Simulation summary

crystal; symmetry; case; theory; remark; result; measured
AgSnF₆; P1̄; double counting: following, bands: r2scan, kelvin: 600; r2SCAN+DMFT at 600 K with no U on the anions; -; share of the density of states projected onto magnetic ions at the poorer gap edge in dynamical mean-field theory (0 if there is no gap or a wide band sets it) 36 %; -
NaSn4S8; C2/m; -; r2SCAN+rVV10; -; net spin moment 0.00 μB/atom; -
Ho₃O₄Cl(001) surface; Cmcm; -; r2SCAN+rVV10; may be polar; surface formation energy 1.47 J/m^2; -
Zn₂In₂O₅; R3m; -; HSE06 hybrid DFT; -; calculated bandgap 2.46 eV; Zn2In2O5 (phase not stated): band gap = 2.8 eV (n-type conducting)
Fe₂CoAl(112) surface; Immm; -; r2SCAN meta-GGA; -; surface formation energy 2.26 J/m^2; -
L10 CoPt; P4/mmm; -; r2SCAN meta-GGA; -; K_0 230 GPa; -
MnRhGe; Ima2; -; r2SCAN meta-GGA; -; "mass density 8.66 g/cm3; formation energy with respect to competing phases -84 meV/atom; atomisation energy per atom 4.71 eV atom⁻¹; DOS at the Fermi level 0.37 per eV per atom"; -
BaCoTeO6; P312; -; HSE06 hybrid DFT; the magnetic order is undecided; "maximum local magnetic moment 0.93 μB; spontaneous magnetization 0.00 T; ferromagnetic stabilization energy relative to the lowest competing magnetic order 0.0 meV per magnetic atom"; -
NaTl₂InF₆; Fm3̄m; -; HSE06 hybrid DFT; -; calculated smallest direct gap 5.49 eV; -
Fe₃Ga₃Si₂; P1̄; -; PBEsol+DMFT at 600 K with a fixed double counting, paramagnetic; -; "calculated paramagnetic-phase band gap from dynamical mean-field theory 0.0 eV; DMFT mass renormalization 1.82; Sommerfeld coefficient γ per formula unit from DMFT 29.4 mJ/(mol K²); largest instantaneous local magnetic moment along one axis from DMFT 1.83 μB; maximum persistent local moment μ_loc (one Cartesian component, paramagnetic DMFT) 0.75 μB"; -
BaFeO₃; Pm3̄m; -; DFT (PBEsol); -; "maximum local magnetic moment 2.71 μB; spontaneous magnetization 0.71 T; modulus of the electron spin polarization P(E_F) 22 %; ferromagnetic stabilization energy relative to the lowest competing magnetic order 54 meV per magnetic atom"; saturation moment per atom = 0.7 μB (cubic perovskite, powder, in a saturating field, magnetisation)
NiGaSn(010) surface; Pnma; without spin polarization; r2SCAN meta-GGA; -; surface formation energy 0.89 J/m^2; -
FeCo4Al; P3m1; -; derived from the RPA on the volume (on r2SCAN's orbitals); -; RPA mass density 7.66 g/cm3; -
Ba₃(AsO₄)₂ (barium arsenate); R3̄m; -; r2SCAN, Reuss's bound at 300 K; -; B_R (300 K, r2SCAN) 71.1 GPa; -
BaMg2(PO4)2; R-3; -; AFQMC on cohesion (with the RPA's size correction); -; "auxiliary-field QMC cohesive energy E_coh 5.62 eV atom⁻¹; correlation share of E_coh 34 %"; -
Zn2AsI; I-42d; -; r2SCAN meta-GGA; -; "elastic shear modulus 18 GPa; E 48 GPa"; -
Y2TiWO8; I-4; -; AFQMC on the volume (with the RPA's size correction); -; "B_0 (AFQMC) 144.9 GPa; volume from auxiliary-field quantum Monte Carlo 12.03 Å³ per atom; auxiliary-field quantum Monte Carlo correction to the volume -0.8 %"; -
Ba₂AgO₃; Immm; -; r2SCANh; -; "maximum local magnetic moment 0.22 μB; spontaneous magnetization 0.00 T"; -
Th6Mn23-type Lu₆Fe₂₃; -; -; r2SCAN+DMFT at 600 K with a fixed double counting, paramagnetic; -; "calculated paramagnetic-phase band gap from dynamical mean-field theory 0.0 eV; largest instantaneous local magnetic moment along one axis from DMFT 2.35 μB; maximum persistent local moment μ_loc (one Cartesian component, paramagnetic DMFT) 1.81 μB"; -
Fe₃CoGa; Cm; -; r2SCAN+DMFT at 600 K with a fixed double counting, paramagnetic; -; "calculated paramagnetic-phase band gap from dynamical mean-field theory 0.0 eV; largest instantaneous local magnetic moment along one axis from DMFT 2.59 μB; DMFT local moment m_loc on long timescales 2.28 μB"; -
ScNi₄Au; F4̄3m; -; the RPA on formation and cohesion (on r2SCAN's orbitals); -; "RPA atomization energy per atom 4.43 eV atom⁻¹; RPA formation energy -0.389 eV atom⁻¹"; -
Ti₃CO₂; Fddd; -; r2SCAN meta-GGA; -; formation enthalpy -2.19 eV atom⁻¹; -
Ag2NiF4; Pbam; -; r2SCAN meta-GGA; -; K_0 75 GPa; -
stannite Cu₂BeSnS₄(001) surface; -; -; r2SCAN meta-GGA; -; surface formation energy 0.52 J/m^2; -